DFT results

[HSE06@PBE] wurtzite CdSe [P63mc], (10-10) surface, 14.9 Å film: calculated band gap = 1.80 eV; vs experimental value: bulk CdSe (hexagonal, P63mc): band gap = 1.8 eV
[r2SCAN] Sr3Si2Sb4 [C2/c, monoclinic], Se substituting for Sb (Se_{Sb}) (next to 1 Si), 1/16 substitution: length of lattice vector a = 9.707 Å, cell parameter along the b axis = 18.12 Å, c = 7.919 Å, mean distance between the dopant and the closest atom = 2.409 Å, volumetric strain based on volume per atom = -1.372 %
[PBE+D3(BJ)] rutile-type silicon dioxide: calculated band gap = 5.44 eV; vs experimental value: optical gap = 8.75 eV (single crystal, 290 K, optical absorption threshold)
[r2SCAN] diamond-cubic Ge [Fd-3m]: B0 = 71 GPa; vs experimental value: bulk modulus = 77.2 GPa (diamond, 298 K)
[PBEsol] In3Al2As5(100) [Imm2, orthorhombic], t_film = 8.4 Å: IP = 5.15 eV
[LDA] VTaO4 [Pmn2_1, orthorhombic] (remark: doubtful): nearest-neighbor distance averaged over all atoms = 1.901 Å, cell parameter along the b axis = 9.245 Å, average distance d_avg from Ta to the 6 nearest atoms = 1.985 Å
[revPBE] MnB (manganese monoboride), (001) surface slab, ≈8 Å thick, Mn → Cr substitution at the outermost Mn sites: vacuum work function = 4.18 eV
[LDA] In2AlNP2 [P3m1, trigonal], neutral N antisite on the P site (N_{P}) (next to 1 Al and 3 In), supercell of 24 atoms: calculated HOMO-LUMO gap = 0.000 eV
[r2SCAN] Hf7ZrCN7 [P1, triclinic], neutral N vacancy defect (Vac_{N}) (site 6 of 7), 32-atom supercell, referenced to the pure elements (remark: doubtful: it includes the strain energy of another functional's geometry): energy of formation = 3.46 eV
[HSE06@PBE] Cd3S2Se(11-20) [P3m1, trigonal], t_film = 8.5 Å: calculated minimum vertical band gap = 2.336 eV
[LDA] zinc-blende indium(III) phosphide [F-43m, cubic]: B0 = 71 GPa; vs experimental value: bulk modulus = 71.1 GPa (zincblende, 300 K, derived from measured elastic constants, ultrasonic wave velocity)
[PBE] NaCuCl2 [P3m1, trigonal]: polycrystalline shear modulus in the Voigt-Reuss-Hill approximation = 3.14 GPa, E_VRH = 9.07 GPa, c11 = 36.10 GPa, c12 = 23.43 GPa, c13 = 19.52 GPa
[PBE+D3(BJ)] BeAlB [F-43m, cubic] (remark: doubtful: it includes the strain energy of another functional's geometry): formation enthalpy = -0.05 eV/atom
[PBEsol] lacunar spinel GaNb4Se8, neutral Nb vacancy defect (Vac_{Nb}), supercell of 26 atoms: average outward breathing displacement of the defect's nearest neighbours = -0.013 Å, maximum atomic displacement in the host lattice = 0.159 Å
[PBE] Cd5S4Se [R3m, rhombohedral], neutral S vacancy defect (Vac_{S}) (site 1 of 4), 30-atom supercell, referenced to the pure elements: energy of formation = 2.72 eV
[LDA] MgHgIn4S8 [F-43m, cubic]: calculated largest spacing between adjacent energy levels near the Fermi level = 0.699 eV, calculated HOMO-LUMO gap = 0.699 eV
[HSE06] Al2PAs [R3m], (11-20) surface, 5.9 Å film: IP = 5.91 eV
[PBEsol] 2H-LiNbS2 [P63/mmc], (11-20) surface, 6.7 Å film: IP = 4.02 eV
[PBEsol] Ga3PSb2 [Imm2], (010) surface, 19.0 Å film: electron affinity (EA) = 4.35 eV
[PBEsol] L12 Ag3In(111), t_film = 4.8 Å (remark: doubtful): vacuum work function = 4.46 eV
[PW91] Ga2AlN2P [P3m1], O substituting for N (site 4 of 4), 1 in 12: average DOS within approximately ±0.4 eV of the Fermi level = 0.098 states/eV per atom
[PBE] HfCoNiSi2(100) [I-4m2, tetragonal], t_film = 5.6 Å: calculated band gap = 0.00 eV
[PBE+D3(BJ)] LiGaS2 (lithium gallium sulfide), (11-20) surface slab, ≈8-Å-thick layer with the outermost S substituted by Se, indices in the ordered crystal's lattice basis: electron affinity (EA) = 3.99 eV
[LDA] Ti2HfCN2 [P-3m1]: formation enthalpy = -1.79 eV/atom